Computed values

Within r2SCAN+rVV10, tetragonal LaAg2Bi2 [P4/nmm] is found to have a density of 9.44 g/cm³, an energy above competing phases of 231 meV/atom, a cohesive energy of 3.46 eV/atom and a states at Fermi level of 0.39 per eV per atom.

hexagonal BaIn2P2 [P63/mmc] was studied in DFT (r2SCAN), where its shear modulus equals 35 GPa and its Young's modulus equals 85 GPa.

In experiments on BaAl2O(BO3)2 (R32), the optical gap is 6.19 eV. Within hybrid DFT (HSE06), rhombohedral BaAl2O(BO3)2 [R32] is found to have a calculated least direct gap of 6.42 eV and a calculated band gap with spin-orbit coupling of 6.38 eV.

Within DFT (r2SCAN), a neutral V_O center in monoclinic Hg2W2O7 [P2/c] is found to have a change of the net moment by a vacancy of 0.00 μB.

Within DFT (r2SCAN), tetragonal Li8Cd (001) [I4/mmm] is found to have a surface energy of 0.53 J/m2.

rhombohedral InZr4S8 [R-3m] was studied in DFT (r2SCAN), where its calculated band gap equals 0.00 eV.

Within DD-RSH-CAM with spin-orbit coupling, trigonal LiGeSbSe3 [P3m1] is found to have a calculated band gap of 0.76 eV.

Within r2SCAN+rVV10, trigonal Y3Zn2Al (0001) [P-3m1] is found to have a surface energy of 1.41 J/m2.

Within the study of doping limits (r2SCAN, against HSE06's band edges), tetragonal Cd2GeSiP4 [I-4] is found to have a n-type doping limit below the conduction-band bottom of 0.277 eV and a p-type doping limit above the valence-band top of 0.03 eV.

rhombohedral Ca3SnTe4 [R-3m] was studied in r2SCANh, where its calculated least direct gap equals 2.12 eV, its calculated band gap with spin-orbit coupling equals 1.88 eV, its density equals 4.76 g/cm³ and its energy above competing phases equals 25 meV/atom.

Within DFT (r2SCAN), half-Heusler TiRhSb is found to have a volume of 19.0 Å³/atom.

cubic HfNiBi [F-43m] was studied in DFT (r2SCAN), where its volume equals 20.0 Å³/atom.

PbPt2Te3 [P-3m1] was studied in r2SCAN+rVV10, where its formation energy equals -0.43 eV/atom.

In experiments on CoRh2O4 (Fd-3m), the ordered moment is 3.11 μB (cubic spinel, for Co, 4 K, neutron powder diffraction). spinel CoRh2O4 was studied in DFT (r2SCAN), where its largest atomic moment equals 2.39 μB, its magnetisation equals 0.00 T and its lead of parallel spins over the best other order equals -10 meV per magnetic atom.

The (210) surface of antiperovskite Sr3SnO [Pm-3m] was studied in r2SCAN+rVV10, where its surface energy equals 1.01 J/m2.

Within hybrid DFT (HSE06), rhombohedral GaAlSb2 [R3m] is found to have a calculated least direct gap of 1.00 eV and a calculated band gap with spin-orbit coupling of 0.77 eV.

Within r2SCAN+rVV10, tetragonal ZnAl2S4 [I-4] is found to have a binding energy of a hydrogen-like donor of 136.0 meV, an orbital radius of a hydrogen-like donor of 7.1 Å and a static permittivity that screens a point charge of 7.4.

Within DD-r2SCANH with spin-orbit coupling, orthorhombic Ca3Sn2O7 [Cmc21] is found to have an excess of the least direct gap over the band gap by DD-r2SCANH of 0.03 eV.

Within r2SCAN+rVV10, orthorhombic C2N2 [Pbca] is found to have a density of 1.35 g/cm³, an energy above competing phases of 748 meV/atom and a cohesive energy of 5.52 eV/atom.

Within r2SCAN+rVV10, orthorhombic TlCuZrS3 [Cmcm] is found to have a net magnetic moment of 0.00 μB/atom.

Within DFT (r2SCAN), Sc2Zr2N3 [C2/m] is found to have a net magnetic moment of 0.00 μB/atom.

Within evGW0 from r2SCAN, orthorhombic KSi3As3 [Pbam] is found to have a least direct gap by evGW0 of 2.52 eV.

PbSi3Te4 [Pm-3m] was studied in r2SCAN+rVV10, where its bulk modulus equals 52 GPa.

monoclinic K2Sn2Se5 [C2/c] was studied in hybrid DFT (HSE06), where its calculated band gap equals 1.68 eV.